Q: What does MACE-MPA-0 (machine-learned potential) give for TiW2NbO8 [#47] (+3% strain along [010], no Poisson relaxation) (remark: doubtful: it relaxed to a cell whose proportions differ from the given one's by over 8%)?
A: The strain-induced change in total energy is 10.70 meV per atom and the stress along the uniaxial loading direction (positive for tension) is 9.356 GPa.

Q: What does DFT (PBE) give for ordered Ga0.75Al0.25P0.5Sb0.5 [#38]?
A: The lowest zone-center optical phonon frequency (negative if imaginary) is 45.55 cm⁻¹.

Task: estimate the DFT (PBEsol) result for YGa3O6 [#146] ((0001) plane strained biaxially by -2%) (remark: doubtful: it includes the strain energy of another functional's geometry).
Answer: strain-induced change in total energy -0.054 meV per atom

Task: estimate the HSE06@PBE result for KYSn2O6 [Amm2] (started as Amm2).
Answer: calculated smallest direct gap 3.984 eV

Q: What does Stillinger-Weber (force field) give for Cd3Zn3SeTe5 [#8]?
A: The mean atomic volume is 29.9 Å³ per atom.

Q: What does DFT (PBE) give for MnCoSeTe [P3m1] (remark: doubtful)?
A: The calculated electronic band gap is 0.00 eV.

Q: What does DFT (PBEsol) give for AgCu6In5 [#156] (8 GPa)?
A: The density of states within about 0.4 eV of the Fermi energy is 0.331 states/eV per atom.

Q: What does DFT (PBEsol) give for Na2MgSn [#194]?
A: The mean atomic volume is 27.2 Å³ per atom.
Measurements on Na2MgSn (P63/mmc) find a volume of 27.85 Å³/atom (293 K, diffraction).